* orthorhombic cobalt monoboride in Pnma, +3% biaxial strain parallel to (010): HSEsol average volume per atom 8 Å³/atom [observed: unstrained CoB (Pnma): volume = 7.86 Å³/atom (diffraction)]
* MgMoN2 in P63/mmc, +1.6% uniaxial strain along [11-20]: PET-OMat-S+D3(BJ) (machine-learned potential) average volume per atom 10 Å³/atom [observed: unstrained MgMoN2 (P63/mmc): volume = 9.68 Å³/atom (298 K, diffraction)]